Formula  Symmetry  Method  Total magnetic moment per atom [μB/atom]  experimental value
lanthanum nickel manganese oxide  P21/c, #14  r²SCAN+U  0.50  saturation moment per atom 0.45 μB (cation-ordered double perovskite, powder, 5 K, magnetometry)
Sc4AuInC2  P-6m2, #187  r2SCAN meta-GGA  0.08  -
Rb3Zn2PdF9  P-3m1, #164  r2SCAN meta-GGA  0.00  -
La6Co3Ag  P21/m, #11  r2SCAN meta-GGA  0.00  -
BaSr2AgCl8  P-1, #2  r²SCAN+rVV10  0.00  -
VF4  C2/m  r²SCAN+U+rVV10  0.20  -
TiMnCo2Ir2Ga2  P-4m2, #115  r2SCAN meta-GGA  0.65  -
MnInF5  C2/c  r²SCAN+U  0.00  -
NaSr2CrF8  P21/c, #14  r²SCAN+U  0.25  -
Tl2NiFeF6  I4/mmm, #139  r²SCAN+U  0.20  -
Ca2TiPd3As4  P-4m2  r2SCAN meta-GGA  0.02  -
Cu2ZrF8  I222  r²SCAN+U  0.00  -
Cr9(PO4)8  P-1, #2  r²SCAN+U  0.45  -
MgMn(SeO4)2  I-4m2, #119  r²SCAN+U  0.00  -
MnIr3  C2/m  r2SCAN meta-GGA  0.00  -
ScMnFe2C  P4/mmm, #123  r2SCAN meta-GGA  1.46  -